DFT results

We ran r²SCAN on rhombohedral sodium bismuth titanate (NaBiTi2O6) [No. 146] ((0001) plane strained biaxially by +1.2%) and found that its volume is 11.9 Å³/atom. We ran GGA-PBEsol on tetragonal Rb2LaReN4 [No. 82] (pressure: 0.5 GPa) and found that its volume is 20.7 Å³/atom. When orthorhombic ZrMoVN3 [No. 44] is calculated with PET-OMat-S (machine-learned potential), the volume is 10.7 Å³/atom. When monoclinic ZrNi3Ge2Si2 [No. 6] is calculated with r²SCAN, the volume is 14.3 Å³/atom. We ran PET-OMat-S (machine-learned potential) on HgZn4S3Se2 [Imm2] and found that its volume is 22.8 Å³/atom. We ran revTPSS on BaZrTi2O7 [C2] and found that its volume is 15.5 Å³/atom. When orthorhombic La2Al [No. 62] is calculated with r²SCAN, the volume is 30.8 Å³/atom. When PbZn3SeTe3 [Amm2] is calculated with r²SCAN, the volume is 30.6 Å³/atom. When tetragonal Pb2YFe3O8 [No. 123] is calculated with r²SCAN, the volume is 12.7 Å³/atom. We ran EAM (force field) on cubic tantalum (Ta) [No. 225] and found that its volume is 18.3 Å³/atom. In the lab, Ta (P-421m) shows a volume of 18.44 Å³/atom (295 K, diffraction). We ran GGA-PBEsol on cuprite cuprous oxide and found that its volume is 12.5 Å³/atom. In the lab, it shows a volume of 12.97 Å³/atom (diffraction). We ran GGA-PBEsol on Sc2CuC2 [C2/m] and found that its volume is 13.3 Å³/atom. We ran GGA-PBEsol on trigonal In2Al4P3Sb3 [No. 156] ((0001) plane strained biaxially by -1%) and found that its volume is 25.8 Å³/atom. When high-temperature tetragonal La2NiO4 is calculated with BEEF-vdW (remark: not the ground state; doubtful), the volume is 13.8 Å³/atom. In experiments on it, the volume is 13.61 Å³/atom (diffraction). We ran rSCAN on cubic MgLa3Ru [No. 221] and found that its volume is 34.0 Å³/atom. We ran MACE-MPA-0 (machine-learned potential) on C15 ZrCo2 ((001) plane strained biaxially by +1.5%) and found that its volume is 14.0 Å³/atom. Measurements on unstrained ZrCo2 (Fd-3m) find a volume of 13.89 Å³/atom (diffraction). When hexagonal copper aluminum disulfide (CuAlS2) [No. 194] is calculated with r²SCAN, the volume is 18.5 Å³/atom. In the lab, CuAlS2 (I-42d) shows a volume of 18.57 Å³/atom (diffraction). We ran HSE06+D3 on monoclinic MgV2O2F8 [No. 12] ((001) plane strained biaxially by -2%) and found that its volume is 14.0 Å³/atom. When tetragonal TiAlV2Pd12 [No. 139] is calculated with GGA-PBEsol, the volume is 14.2 Å³/atom. When tetragonal NpAu2Ge2 [No. 139] (+0.75% strain applied along the [100] axis) is calculated with HSE (remark: not the ground state; doubtful: the cells may be in different spin or electronic states, so their differences needn't come from the stated change), the volume is 20.2 Å³/atom. We ran GGA-PBEsol on hexagonal Ti4AlN3 [No. 194] ((0001) plane strained biaxially by -2.4%) and found that its volume is 10.7 Å³/atom. Measurements on unstrained Ti4AlN3 (P63/mmc) find a volume of 11.33 Å³/atom (diffraction). When monoclinic Mg2WN3 [No. 15] is calculated with SG4, the volume is 11.7 Å³/atom. When geikielite (MgTiO3) [R-3] (-3% uniaxial strain along [0001]) is calculated with SevenNet-l3i5+D3(BJ) (machine-learned potential), the volume is 10.1 Å³/atom. As measured, unstrained MgTiO3 (R-3) has a volume of 10.26 Å³/atom (diffraction). We ran r²SCAN on tetragonal MgGa2GeN4 [No. 121] and found that its volume is 11.6 Å³/atom.